BiSb in P2/c, (001) surface, 6.4 Å film
functional: DFT (PBE)
remark: doubtful: it includes the strain energy of another functional's geometry
E_surf: 0.25 J/m²

ZrHfN2 in P4/mmm, (110) surface, 9.0 Å film
functional: DFT (PBEsol)
nearest-neighbor distance averaged over all atoms: 2.197 Å
film thickness t from the outermost nuclear positions: 6.942 Å
min. internuclear distance: 2.118 Å

Ni3Pd2, (100) surface slab, slab thickness ca. 7 Å, Miller indices {211} in the underlying cubic lattice, In substitution at the outermost Pd positions
functional: PW91
DOS within ~0.2 eV of E_F: 1.399 states/eV per atom
degree of spin polarisation around E_F: -59.70 %
maximum atom-resolved spin moment: 0.514 μB

ordered Ga1.5Al0.5O3 in R3, no. 146, zinc incorporated on the gallium sublattice (site 1 of 3), on 1 of 12 sublattice sites
functional: DFT (r2SCAN)
substitutional energy: 3.20 eV

(100)-oriented NiZrGe2 surface in Pmn2_1, no. 31, d_slab = 5.9 Å
functional: DFT (PBE)
nearest-neighbor distance averaged over all atoms: 2.527 Å
film thickness t from the outermost nuclear positions: 4.408 Å
min. internuclear distance: 2.346 Å

Zn3SSeTe in P3m1, no. 156
functional: MACE-MPA-0 (machine-learned potential)
remark: without LO-TO splitting
ω_max(Γ): 278 cm⁻¹

SnCsIBr2 perovskite in P4/mmm, no. 123
functional: DFT (r2SCAN)
ΔE_f: -1.36 eV per atom

AgBP2S6 in C2, no. 5, two-dimensional structure, 1-layer-thick film
functional: r²SCAN+rVV10
calculated bandgap energy: 1.52 eV

(11-20)-oriented ZnGeN2 surface in R3m, no. 160, d_slab = 8.1 Å
functional: LDA+U
IP: 5.99 eV

hcp Cu, neutral lattice vacancy, 36-atom simulation cell
functional: DFT (PBEsol)
mean outward relaxation of the nearest neighbours around the defect: -0.026 Å
greatest distance moved by any host atom: 0.026 Å

TiBi2NiS6 in R3, no. 146, germanium incorporated on the bismuth sublattice (site 2 of 2), on 1 of 8 sublattice sites
functional: DFT (PBE)
remark: not the ground state; doubtful: the moment doesn't fit the electron count, so bands are partly filled on this k-mesh
total spin moment m_s of the cell: 7.109 μB
maximum atom-resolved spin moment: 1.096 μB

ZrO2 in P4_2/nmc, no. 137
functional: rigid-ion Morse (force field)
remark: doubtful: this method may have relaxed the cell to another structure than the given one
volume per atom: 11.0 Å³ per atom
observed: volume 11.13 Å³/atom (diffraction)

ordered GaTe0.5Se0.5 in P-3m1, no. 164
functional: PBE+D3(BJ)
lattice parameter along the a axis: 3.934 Å
unit-cell parameter c: 16.26 Å
crystallographic density D_x: 5.274 g cm⁻³
nearest-neighbor distance averaged over all atoms: 2.517 Å
mean interlayer distance: 8.130 Å

W2Mo2S5Se3 in Cm, sheet, 2 layers
functional: HSE06@PBE
calculated smallest direct gap: 1.595 eV

Si in C2/m, (001) surface, 14.1 Å film, hydrogen-capped
functional: DFT (PBE)
calculated smallest direct gap: 1.051 eV
observed: bulk Si (phase not stated): smallest direct gap 3.4 eV (4 K)

In9MgLa2 in P-3m1, no. 164
functional: PET-OMAD-S (machine-learned potential)
volume per atom: 25.2 Å³ per atom